Crystal; Space group; System; Method; Calculated bandgap energy [eV]; measured
β-GaAlO3; C2/m; ε_biax = +2.4% in the (010) plane; RPBE; 2.60; GaAlO3 (alloy, R-3c): band gap = 6.45 eV (film, XPS energy-loss onset)